SOGGA11-X run on CdHg2ZnTe2S2 (Cm) finished: computed energy gap = 2.25 eV
BEEF-vdW run on ordered Ni₄Sn₀.₅Ge₀.₅ (#12) finished: computed energy gap = 0.00 eV
HISS run on Mg₂Cu₃Sb (#166) finished: computed energy gap = 0.00 eV
PBEsol run on Al2Ga3N5 (Imm2) finished: computed energy gap = 2.55 eV [experimental value: Al0.4Ga0.6N (alloy, wurtzite, P63mc): band gap 4.22 eV (film, 295 K, optical transmission)]
PBEsol run on Hf₂CSb (#166) finished: computed energy gap = 0.00 eV
HSE03 run on ruthenium aluminide (RuAl) (#123) finished: computed energy gap = 0.00 eV [experimental value: RuAl (Pm-3m): band gap 0 eV (metallic, no gap)]
GW (G0W0@r²SCAN) run on wurtzite ZnTe (P63mc), +2.4% biaxial strain in the (0001) plane, other dimensions held finished: computed energy gap = 2.25 eV [experimental value: ZnTe (P63mc): band gap 2.3 eV (nanostructure, micro-photoluminescence of single nanowires at room temperature)]
evGW0@PBEsol run on wurtzite magnesium selenide, -2.4% (101̄0) biaxial strain finished: computed energy gap = 4.26 eV [experimental value: unstrained MgSe (zinc blende, F-43m): band gap 4.05 eV (300 K)]
mTASK run on CsCuSi₂ (#131) finished: computed energy gap = 1.53 eV
PBE0 run on Be₃Cd₃S₅Se (#156) finished: computed energy gap = 3.09 eV
HSE06 run on CaLa2Se3 (P-3m1) finished: computed energy gap = 0.00 eV
r²SCAN0 run on WVTe₄ (#187) finished: computed energy gap = 1.05 eV
HSE06 run on MgSnSi₂Sb₄ (#82) finished: computed energy gap = 0.00 eV
r2SCAN run on ordered BaSi₀.₂₅Ge₀.₇₅O₃ (#1) finished: computed energy gap = 4.40 eV
PBEsol run on BaLu2O4 (Cmcm) finished: computed energy gap = 2.62 eV
HSE06 run on ordered In₀.₅Ga₀.₅Sb (#115), (4+4) SL finished: computed energy gap = 0.37 eV [experimental value: In0.5Ga0.5Sb (alloy, F-43m): band gap 0.43 eV]